First-principles data

When Fr2WOCl5 [I4mm] is calculated with SG4, the volume per atom is 31.2 Å3/atom.
We ran PET-OMAD-S (machine-learned potential) on CdO [F-43m] and found that its volume per atom is 16.2 Å3/atom. Experimentally, CdO (Fm-3m) has a volume of 12.94 Å³/atom (diffraction).
When ZrAu4 [I4/m] is calculated with DFT (PBEsol), the volume per atom is 17.5 Å3/atom.
When ordered Hf3Te0.5Se1.5 [Amm2] is calculated with r²SCAN+D3(BJ), the volume per atom is 22.1 Å3/atom.